{"compound": "SrSiAs2", "space_group": "I-42d", "method": "PBEsol", "remark": "without LO-TO splitting", "top optical phonon [cm⁻¹]": 401}
{"compound": "Sn₂Ca", "space_group": "P3̄m1", "system": "uniaxially strained by +4.5% along [112̄0]", "method": "PBEsol", "remark": "without LO-TO splitting", "top optical phonon [cm⁻¹]": 162}
{"compound": "In₂Rh", "space_group": "I4/mcm", "method": "PET-MAD-S 1.6 (machine-learned potential)", "remark": "doubtful; without LO-TO splitting", "top optical phonon [cm⁻¹]": 202}
{"compound": "Hg6ZnS2Se5", "space_group": "R3m", "method": "MACE-MPA-0+D3(BJ) (machine-learned potential)", "remark": "without LO-TO splitting", "top optical phonon [cm⁻¹]": 252}
{"compound": "zinc gallate spinel", "method": "AM05", "remark": "without LO-TO splitting", "top optical phonon [cm⁻¹]": 695, "measured": "highest zone-centre phonon 706 cm⁻¹ (powder, Raman)"}
{"compound": "cubic perovskite strontium metasilicate", "method": "MACE-MPA-0 (machine-learned potential)", "remark": "without LO-TO splitting", "top optical phonon [cm⁻¹]": 594}
{"compound": "ZnCd₄S₃Se₂", "space_group": "Imm2", "method": "PET-OMat-S+D3(BJ) (machine-learned potential)", "remark": "without LO-TO splitting", "top optical phonon [cm⁻¹]": 307}
{"compound": "AlTiCo₂", "space_group": "P4/mmm", "method": "GAM", "remark": "without LO-TO splitting", "top optical phonon [cm⁻¹]": 372}
{"compound": "Hf2RuN3", "space_group": "Immm", "method": "PBEsol", "remark": "without LO-TO splitting", "top optical phonon [cm⁻¹]": 611}
{"compound": "InAl3P2Sb2", "space_group": "R3m", "system": "+1.5% biaxial strain in the (0001) plane", "method": "PET-OMat-S (machine-learned potential)", "remark": "without LO-TO splitting", "top optical phonon [cm⁻¹]": 416}
{"compound": "TiYSi", "space_group": "P4/nmm", "method": "PET-OMat-S (machine-learned potential)", "remark": "without LO-TO splitting", "top optical phonon [cm⁻¹]": 292}
{"compound": "Co₅MnP", "space_group": "P4/mmm", "method": "MACE-MPA-0 (machine-learned potential)", "remark": "without LO-TO splitting", "top optical phonon [cm⁻¹]": 381}
{"compound": "SrBeSbH", "space_group": "P3m1", "system": "+3% uniaxial strain along [0001], other dimensions held", "method": "PBEsol", "remark": "without LO-TO splitting", "top optical phonon [cm⁻¹]": 1435}
{"compound": "Al₃PAs₂", "space_group": "P3m1", "system": "at p = 3 GPa", "method": "r2SCAN", "remark": "without LO-TO splitting", "top optical phonon [cm⁻¹]": 453}
{"compound": "AuFe₄Zr", "space_group": "F4̄3m", "method": "r2SCAN", "remark": "without LO-TO splitting", "top optical phonon [cm⁻¹]": 356}
{"compound": "Pt₂CaSiGe", "space_group": "I4mm", "method": "SevenNet-l3i5 (machine-learned potential)", "remark": "without LO-TO splitting", "top optical phonon [cm⁻¹]": 321}
{"compound": "PbMg₂SiP₄", "space_group": "I4̄", "method": "r2SCAN", "remark": "without LO-TO splitting", "top optical phonon [cm⁻¹]": 459}
{"compound": "A-lanthana", "system": "+1.6% isotropic strain within the (101̄0) plane", "method": "r2SCAN", "remark": "without LO-TO splitting", "top optical phonon [cm⁻¹]": 439, "measured": "unstrained La2O3 (P-3m1): highest zone-centre phonon 408 cm⁻¹ (single crystal, Raman spectroscopy)"}
{"compound": "FeB-type TiSi", "space_group": "Pnma", "system": "+1.6% biaxial strain in the (100) plane", "method": "r2SCAN", "remark": "without LO-TO splitting", "top optical phonon [cm⁻¹]": 446}
{"compound": "ScLuLa₆O₂", "space_group": "Fm3̄m", "method": "PBEsol", "remark": "without LO-TO splitting", "top optical phonon [cm⁻¹]": 338}
{"compound": "LiGePSe", "space_group": "R3m", "method": "PET-OMat-S (machine-learned potential)", "remark": "without LO-TO splitting", "top optical phonon [cm⁻¹]": 413}
{"compound": "Al₂CuTi", "space_group": "P4/mmm", "method": "r2SCAN", "remark": "without LO-TO splitting", "top optical phonon [cm⁻¹]": 387}
{"compound": "ZnSnSe₂", "space_group": "P6₃mc", "method": "rVV10", "remark": "without LO-TO splitting", "top optical phonon [cm⁻¹]": 217}
{"compound": "InScN₂", "space_group": "R3̄m", "method": "PET-MAD-S 1.6 (machine-learned potential)", "remark": "without LO-TO splitting", "top optical phonon [cm⁻¹]": 607}
{"compound": "CaScAu2Ga2", "space_group": "P-3m1", "system": "at 2 GPa", "method": "PBEsol", "remark": "without LO-TO splitting", "top optical phonon [cm⁻¹]": 232}
{"compound": "GaAgSeTe", "space_group": "Cc", "method": "HSE06", "remark": "without LO-TO splitting", "top optical phonon [cm⁻¹]": 232}
{"compound": "Cu4Zr2Se3S3", "space_group": "Cm", "method": "r2SCAN", "remark": "without LO-TO splitting", "top optical phonon [cm⁻¹]": 364}
{"compound": "InCu₂Au₃", "space_group": "P6̄m2", "method": "PET-OMat-S (machine-learned potential)", "remark": "without LO-TO splitting", "top optical phonon [cm⁻¹]": 209}
{"compound": "Ti₃HfP₂", "space_group": "I4mm", "method": "MACE-MPA-0 (machine-learned potential)", "remark": "without LO-TO splitting", "top optical phonon [cm⁻¹]": 338}
{"compound": "TiHfSe₄", "space_group": "P2/m", "method": "rVV10", "remark": "without LO-TO splitting", "top optical phonon [cm⁻¹]": 251}
{"compound": "CuRhYMg", "space_group": "F4̄3m", "method": "PET-OMat-S (machine-learned potential)", "remark": "without LO-TO splitting", "top optical phonon [cm⁻¹]": 238}
{"compound": "Lu₂SSe₂", "space_group": "Immm", "method": "PET-OMAD-S (machine-learned potential)", "remark": "without LO-TO splitting", "top optical phonon [cm⁻¹]": 263}